{"formula": "SrSnO3", "sg": "Cmcm", "case": "Si substituting for Sn, 1 in 6", "xc": "HSE06", "calculated maximum bandgap in the neighbourhood of the Fermi energy [eV]": 3.852, "calculated E_LUMO − E_HOMO [eV]": 3.852, "experiment": "undoped SrSnO3 (Pnma): band gap = 3.9 eV (powder, 295 K, UV-Vis-NIR reflectance)"}